{"compound": "NbWRu6Si4 (niobium tungsten ruthenium silicide)", "space_group": "I4/mmm", "system": "uniaxial [001] strain of -0.5%", "method": "PBEsol", "average transverse strain [%]": 0.155}
{"compound": "B1 ZnTe", "observed": "ZnTe (F-43m): volume 28.22 Å³/atom (diffraction)", "method": "r2SCAN", "V/N [A^3/atom]": 23}
{"compound": "beta-HfMo2O8", "space_group": "C2/c", "system": "+2% (001) biaxial strain, out-of-plane dimension fixed", "method": "r2SCAN", "E(ε) − E(0) [meV/atom]": 8.218, "average in-plane stress (tensile positive) [GPa]": 4.858}
{"compound": "TiNbVBi", "space_group": "I4/mmm", "system": "+1% biaxial strain in the (100) plane", "method": "HSE06", "V/N [A^3/atom]": 18}
{"compound": "V2Cu3Pd3 intermetallic", "space_group": "C222", "method": "optB86b-vdW", "remark": "not the ground state", "DOS within ~0.4 eV of E_F [states/eV per atom]": 0.963, "electron spin polarization in an energy window around E_F [%]": 38.61, "max. atomic spin moment m_s [μB]": 0.897}
{"compound": "CaAuAl", "space_group": "P-62m", "method": "r²SCAN+SOC", "DOS within ~0.2 eV of E_F [states/eV per atom]": 0.501}
{"compound": "2H-WS2", "space_group": "P63/mmc", "system": "(0001) in-plane biaxial strain of -0.75%", "observed": "unstrained WS2 (P63/mmc): volume 17.68 Å³/atom (diffraction)", "method": "LDA", "V/N [A^3/atom]": 17}
{"compound": "SrPt2Zn3", "space_group": "P6/mmm", "system": "+3.38% shear strain between [11-20] and [1-100]", "method": "PET-MAD-S 1.6 (machine-learned potential)", "E(ε) − E(0) [meV/atom]": 2.603, "shear stress component [GPa]": 1.312}
{"compound": "Rb2AuBr (rubidium gold bromide)", "space_group": "R-3m", "method": "RPA@r²SCAN", "formation enthalpy [eV atom⁻¹]": -1.2}
{"compound": "AuAgIn3Sn intermetallic", "space_group": "Pmm2", "method": "LDA", "DOS within ~0.2 eV of E_F [states/eV per atom]": 0.371}
{"compound": "FrFeF6 (francium iron fluoride)", "space_group": "R-3m", "system": "lattice parameters set to FrRuF6 values", "method": "r²SCAN+rVV10", "max. atomic spin moment m_s [μB]": 2.413}
{"compound": "Fe4GaAlSn2 intermetallic", "space_group": "Pmmm", "method": "PBEsol", "formation enthalpy [eV atom⁻¹]": 0.0}
{"compound": "ZnHgS2 (zinc mercury sulfide)", "space_group": "P3m1", "method": "PBEsol+U+D4", "computed bandgap [eV]": 0.3}
{"compound": "MgAg2SiTe4", "space_group": "I-4", "method": "EV93", "remark": "doubtful", "relative permittivity ε_r (electronic contribution, averaged over directions)": 8.003, "static refractive index n(0) averaged over directions": 2.829}
{"compound": "Ba2SrIn2AsP3", "space_group": "Cm", "method": "PET-MAD-S 1.6 (machine-learned potential)", "V/N [A^3/atom]": 29}
{"compound": "Ca3PBr3", "space_group": "Pm-3m", "system": "uniaxial [001] strain of -1%", "method": "LDA", "V/N [A^3/atom]": 26}
{"compound": "SrZn3Ag2", "space_group": "P6/mmm", "method": "PBEsol", "bulk modulus K [GPa]": 71}
{"compound": "InGaAlVAs4", "space_group": "Pm", "system": "uniaxial [100] strain of +0.8%", "method": "r²SCAN0", "max. atomic spin moment m_s [μB]": 2.010, "E(ε) − E(0) [meV/atom]": 0.449, "uniaxial normal stress (compression negative) [GPa]": 0.740}
{"compound": "LaCuTe (lanthanum copper telluride)", "space_group": "P-6m2", "system": "lattice parameters set to LaPdTe values", "method": "rev-vdW-DF2", "DOS within ~0.2 eV of E_F [states/eV per atom]": 0.243, "average band velocity magnitude at E_F [10⁵ m/s]": 3.463}
{"compound": "CsKNaAu3Bi2", "space_group": "R3m", "method": "PBEsol", "average electron effective mass [m_e]": 0.06}
{"compound": "Ta2NbW5 intermetallic", "space_group": "P-4m2", "method": "rev-vdW-DF2", "V/N [A^3/atom]": 17}
{"compound": "GeTe", "space_group": "Cmc21", "system": "on the lattice of SiTe", "observed": "unstrained GeTe (amorphous): optical gap 0.52 eV (298 K, photon energy where absorption coefficient is 100 cm-1)", "method": "vdW-DF-C09", "computed bandgap [eV]": 0.0}
{"compound": "Cd2Zn3S3Te2", "space_group": "R3m", "method": "r2SCAN", "wavenumber of the lowest-lying optical phonon at the Brillouin zone centre (negative if imaginary) [cm^-1]": 26.00}
{"compound": "YMnIr2Al intermetallic", "space_group": "I-4m2", "method": "AM05", "remark": "not the ground state", "V/N [A^3/atom]": 17}